- rhombohedral Al2LaLuO6 in R32, rhombohedral, (0001)-plane biaxial strain: +3%: DFT-PBE (remark: doubtful) E_strain 25.05 meV per atom
- tetragonal ordered Si0.5Ge0.25Sn0.25 in P-4m2, tetragonal, under biaxial strain of +1.5% in the (001) plane, other dimensions fixed: MACE-MPA-0 (machine-learned potential) E_strain 4.961 meV per atom, average in-plane stress (tensile positive) 2.060 GPa
- orthorhombic nickel monosilicide (NiSi) in Pmmn, orthorhombic: WC theoretical energy band gap 0.00 eV [experimental value: NiSi (Pnma): band gap = 0 eV (a metal, no gap)]
- orthorhombic LiPdSi2 in Cmcm, orthorhombic: MACE-MPA-0 (machine-learned potential) (remark: doubtful: it relaxed to a cell whose proportions differ from the given one's by over 8%) Voigt–Reuss–Hill shear modulus 16.63 GPa, E_Hill 46.59 GPa
- monoclinic CoFe7 in C2/m, monoclinic, +1.5% [001] uniaxial strain: EAM (force field) V/N 11.7 Å³ per atom
- B2 TiAu in Pm-3m: RPBE V/N 18.1 Å³ per atom [experimental value: volume = 17.23 Å³/atom (diffraction)]
- monoclinic ordered VAs0.5P3.5 in Cc, monoclinic: DFT-PBE largest local spin magnetic moment μ_spin 1.000 μB
- rhombohedral scandia (Sc2O3) in R-3c, rhombohedral: HSEsol theoretical energy band gap 6.00 eV [experimental value: Sc2O3 (bixbyite, Ia-3): band gap = 6.3 eV]
- InGaAsSb in P3m1: MS2 theoretical energy band gap 0.00 eV
- InSScTe2, sheet, +2% in-plane biaxial strain: LAK E_strain 7.159 meV per atom, average in-plane stress (tensile positive) 2.062 N/m
- TiVO4 in I-4m2, started as Pmn21: DFT (LDA) DOS near E_F (about ±0.4 eV) 0.472 states/eV per atom, spin polarisation in the vicinity of the Fermi level 63.71 %, largest local spin magnetic moment μ_spin 0.725 μB, energy difference ΔE with respect to the P21/c phase 21.47 meV per atom
- rhombohedral ordered Mg0.5Zn0.5O in R3m, rhombohedral: rigid-ion Morse (force field) V/N 11.9 Å³ per atom
- anatase (titania), (100)-plane biaxial strain: +1.6%: CHGNet 0.3.0 (machine-learned potential) V/N 11.9 Å³ per atom [experimental value: unstrained TiO2 (I41/amd): volume = 12.01 Å³/atom (diffraction)]
- V6O7F5 in C2: hybrid DFT (HSE06) net spin moment 0.61 Bohr magnetons per atom
- orthorhombic ordered Sn0.75Si0.25O2 in Cmmm, orthorhombic, at 10 GPa: AM05 theoretical minimum direct energy gap 1.534 eV
- hexagonal AuGeSc in P63mc, hexagonal, (11-20)-plane biaxial strain: +1%: DFT (r2SCAN) E_strain 1.668 meV per atom, average in-plane stress (tensile positive) 1.510 GPa
- monoclinic Al2As2GaP in Cm, monoclinic, +3.6% [100] uniaxial strain: r2SCAN+D3(BJ) m_h* (harmonic average over directions) 0.254 m0, E_strain 12.26 meV per atom, tension-positive uniaxial stress 4.998 GPa
- MnFeB8 in P2/m, +2.25% shear strain between [100] and [010]: DFT (LDA) theoretical energy band gap 0.00 eV
- orthorhombic AlCoCu in Pmmm, orthorhombic: PET-OMat-S (machine-learned potential) ΔH_f -0.03 eV atom⁻¹
- wurtzite CdTe in P63mc: DFT-PBEsol mass density 5.797 g/cc, average nearest-neighbor distance ⟨d_NN⟩ 2.815 Å, lattice constant a 4.592 Å, cell parameter along the c axis 7.530 Å, average distance from the Te site to its 4 nearest neighbors 2.816 Å [experimental value: density = 5.9 g/cm³ (wurtzite, 300 K), a = 4.57, c = 7.47 Å]
- trigonal AsIn3P2 in P3m1, trigonal, (0001)-plane biaxial strain: -1%: SevenNet-l3i5 (machine-learned potential) V/N 27.1 Å³ per atom
- trigonal ordered In0.5Ga0.5S in P3m1, trigonal: r2SCAN+D3(BJ) V/N 23.8 Å³ per atom
- manganese metagermanate ilmenite, at 10 GPa: DFT-PBEsol net spin moment 0.00 Bohr magnetons per atom
- tetragonal Ba4O12SnZr3 in P4/mmm, tetragonal, under biaxial strain of +2% in the (001) plane, other dimensions fixed: DFT-PBEsol CBM effective mass 0.59 m0